Calculated properties

Within SCAN, In3B3As4Sb2 (P3m1) (remark: doubtful: it includes the strain energy of another functional's geometry) is found to have a formation enthalpy of 0.29 eV atom⁻¹.
Within HSE06, TiAuIn2 (P4/mmm) is found to have a bulk modulus K of 109 GPa.
Within r2SCAN+SOC, Na2InPS4 (I-42m) is found to have a hole conductivity effective mass (directional harmonic mean) of 1.185 m0.
GeSn3S7Se (P3m1) was studied in rVV10, where its lowest zone-centre optic mode frequency (negative when imaginary) equals 18.55 cm^-1.
Within r²SCAN, Cr3N2 (R-3m) is found to have a cell volume per atom of 8.7 Å3/atom.
KAlC2O6 (R-3) was studied in r²SCAN (remark: doubtful), where its hole conductivity effective mass (directional harmonic mean) equals 4.117 m0.
Ca2SiTe4 (I-42m) was studied in HSE06, where its calculated smallest direct gap equals 2.285 eV.
Within r²SCAN, AgAl3 (Pmmn) is found to have a bulk resistivity at room temperature of 4.9 uOhm cm.
Within r2SCAN+D3(BJ), orthorhombic CuGeO3 (Pmma) (-1% biaxial strain in the (001) plane) (remark: not the ground state) is found to have a cell length a of 8.167 Å, a unit cell dimension b of 2.908 Å, a c-axis length of 4.894 Å, a D_calc of 5.264 g/cm^3, a ⟨d_NN⟩ of 1.786 Å and a shortest center-to-vertex distance in the Cu coordination polyhedron of 1.927 Å. Experiment gives CuGeO3 (orthorhombic, paramagnetic undimerized, Pmma) a = 4.796, b = 8.466, c = 2.94 Å (295 K, Pbmm setting, X-ray and neutron powder diffraction, on the paper's own axes). Experiment gives unstrained CuGeO3 (Pmma) a density of 5.11 g/cm³.
TmBi2O4Br (P4/mmm) (+1.5% biaxial strain in (001), no Poisson relaxation) was studied in v2-sregTM, where its magnetization M equals 0.25 μB per atom.
Within PET-OMAD-S+D3(BJ) (machine-learned potential), MgCaTe2 (P4/mmm) is found to have a formation enthalpy of -1.23 eV atom⁻¹.
Within PET-OMat-S (machine-learned potential), Mg2AuIn (Cmmm) (remark: without LO-TO splitting) is found to have a highest phonon wavenumber at q = 0 (without LO–TO splitting) of 280 cm^-1.
Within PBEsol, Li2InRhO4 (P2/m) is found to have a hole conductivity effective mass (directional harmonic mean) of 2.042 m0, a modulus of rigidity (Hill average) of 46.26 GPa, a Young's modulus (Voigt–Reuss–Hill average) of 122.0 GPa, a Poisson's ratio from the Hill-averaged bulk and shear moduli of 0.319 and a polycrystalline longitudinal elastic wave velocity v_l of 5.339 km/s.
Within HSE06, TaNi (P4/nmm) is found to have a lowest zone-centre optic mode frequency (negative when imaginary) of 145.4 cm^-1.
Ti3Zn2Ga (P4/mmm) (-1.5% biaxial strain in the (001) plane) was studied in r²SCAN, where its lowest zone-centre optic mode frequency (negative when imaginary) equals 106.8 cm^-1.
Within PBEsol, Ga4BAs3Sb2 (R3m) is found to have a cell volume per atom of 23.1 Å3/atom.
Within MACE-MPA-0+D3(BJ) (machine-learned potential), ZrTiTe4Br4 (C2) is found to have a lowest zone-centre optic mode frequency (negative when imaginary) of 35.64 cm^-1.
CdCuOS (P4/nmm) (-1.5% biaxial strain in the (100) plane) was studied in r²SCAN, where its cell volume per atom equals 15.9 Å3/atom.
Hg2Cd3S4Se (R3m) (+1% (0001) biaxial strain) was studied in PET-OMat-S (machine-learned potential) (remark: without LO-TO splitting), where its highest phonon wavenumber at q = 0 (without LO–TO splitting) equals 270 cm^-1.
Within HSE06, BeGaAlSe4 (I-4) is found to have a lowest zone-centre optic mode frequency (negative when imaginary) of 96.16 cm^-1.
Within PBEsol, MgCd4Se5 (I-4m2) is found to have an elastic-constant Debye temperature T_D of 190.0 K.
Within r²SCAN, BeMg3O4 (I-42m) is found to have a cell volume per atom of 10.4 Å3/atom.
MgZrIrCu (F-43m) was studied in HSE06, where its formation enthalpy equals -0.52 eV atom⁻¹.
Within BLYP, MgCu2SiSeTe3 (Cm) (+2.25% (001) biaxial strain) is found to have a calculated band-gap energy of 0.27 eV.
Within SCAN, CaPbTe2 (Cmmm) is found to have a calculated band-gap energy of 1.16 eV.
L12 Pt3Ag (Pm-3m) (-1% uniaxial strain along [110]) was studied in PET-OMat-S (machine-learned potential), where its cell volume per atom equals 15.9 Å3/atom. In experiments on unstrained Pt3Ag (Pm-3m), the volume is 14.83 Å³/atom (diffraction).
RbNaTeI6 (P312) was studied in HSE06 (remark: doubtful: it includes the strain energy of another functional's geometry), where its formation enthalpy equals -0.81 eV atom⁻¹.
Within GAM, CdHgSTe (Pmm2) (remark: without LO-TO splitting) is found to have a highest phonon wavenumber at q = 0 (without LO–TO splitting) of 226 cm^-1.
potassium aurate(III) (Cmcm) (+1.5% biaxial strain in (001), no Poisson relaxation) was studied in optPBE-vdW, where its strain energy E_s equals 1.456 meV atom⁻¹ and its average in-plane stress (tensile positive) equals 1.031 GPa.
WTa2Pt (P4/mmm) was studied in LDA, where its elastic-constant Debye temperature T_D equals 285.2 K.
Ca2GaSi (Amm2) was studied in PBEsol, where its formation enthalpy equals -0.55 eV atom⁻¹.
Ti6SeO5 (P-62m) (+1% (10-10) biaxial strain) was studied in CHGNet 0.3.0 (machine-learned potential), where its lowest zone-centre optic mode frequency (negative when imaginary) equals 106.9 cm^-1.